Q: What does r2SCAN meta-GGA give for copper incorporated on the zinc sublattice in LiZn2GaO4 (I-42m) (1 out of 8) (remark: doubtful: the run may have ended in a false, metastable or unconverged electronic or spin state)?
A: The largest spin moment on one atom is 0.631 μB.

Task: estimate the r²SCAN+rVV10 result for Li substituting for Cu in Cu6MnO8 (I4/mmm) (1 in 12) (remark: doubtful: the result may have an error that comes from the set-up or the analysis).
Answer: largest spin moment on one atom 3.486 μB

Task: estimate the r²SCAN+rVV10 result for Tl2MnSiSe4 (I-42m) (remark: not the ground state).
Answer: largest spin moment on one atom 4.457 μB

Q: What does PBEsol+U+D3(BJ) give for NaNpCO5 (Pmn2_1)?
A: The largest spin moment on one atom is 1.541 μB.

Q: What does LDA+U give for a 2D form of UNI (P4/nmm) (layer number N = 1)?
A: The largest spin moment on one atom is 1.633 μB.

Task: estimate the vdW-DF2 result for FeAsO4 (ferric arsenate) (P-1).
Answer: largest spin moment on one atom 3.889 μB
In experiments on FeAsO4 (P21/c), the ordered moment is 4.01 μB (for Fe, 4.2 K, time-of-flight neutron powder diffraction).

Q: What does DFT (PBEsol) give for a neutral nitrogen interstitial defect in TaMnNi14 (P4/mmm) (32-site supercell) (remark: doubtful)?
A: The largest spin moment on one atom is 2.947 μB.

Q: What does vdW-DF2 give for Cs2VF4 (I4/mmm) (remark: not the ground state)?
A: The largest spin moment on one atom is 2.646 μB.

Q: What does LDA+U give for a sheet of InCrS3 (Cmc21) (2 layers)?
A: The largest spin moment on one atom is 3.167 μB.

Q: What does N12 give for Li2CrO2F (P-3m1) (remark: not the ground state)?
A: The largest spin moment on one atom is 2.746 μB.

Q: What does DFT (PBEsol) give for hexagonal Gd2O3 (P-3m1)?
A: The largest spin moment on one atom is 6.759 μB.

Q: What does DFT (PBEsol) give for the (11-20) surface of NiCu3 (R-3m) (3.7 Å film)?
A: The largest spin moment on one atom is 0.614 μB.